DFT results

2H-WTe2 in P63/mmc, -1.5% uniaxial strain along [11-20] / HSE06 / calculated energy band gap 1.22 eV; vs experiment: WTe2 (6-layer polytype, Pmn21): band gap = 0.03 eV (film, doped, 2 layers, 10 K, ARPES)
4H-zinc(II) sulfide in P63mc, No. 186, +1.8% shear strain between [0001] and [1-100] / optB88-vdW / calculated energy band gap 2.11 eV; vs experiment: unstrained ZnS (4H, P63mc): band gap = 3.85 eV
monoclinic indium orthoniobate, +0.8% uniaxial strain along [100] / mBJ / calculated energy band gap 4.24 eV
HgZn6Te7 in R3m / HSE06 / calculated energy band gap 1.38 eV
rhombohedral PbZn4S3Se2 in R3m, No. 160 / vdW-DF-cx / calculated energy band gap 0.79 eV
monoclinic C2Cl3N in P21/c, No. 14, at 1.5 GPa / rVV10 / calculated energy band gap 3.90 eV
orthorhombic BaSeBr in Immm, No. 71, on the lattice of BaSBr / HSE06 / calculated energy band gap 2.70 eV
ReB3 in R-3m, +3% biaxial strain in the (0001) plane, other dimensions held / PBEsol / calculated energy band gap 0.00 eV
monoclinic ZnAl2HfN4 in Pm, No. 6 / LDA / calculated energy band gap 2.49 eV
tetragonal BeHg3Te4 in P-4m2, No. 115 / EV93 / calculated energy band gap 0.23 eV
Fe2Co2Cu5Au3 in Cm / PBEsol / calculated energy band gap 0.00 eV
trigonal SnGeTe3 in P-31m, No. 162, -3% biaxial strain in the (0001) plane / HSE06 / calculated energy band gap 0.00 eV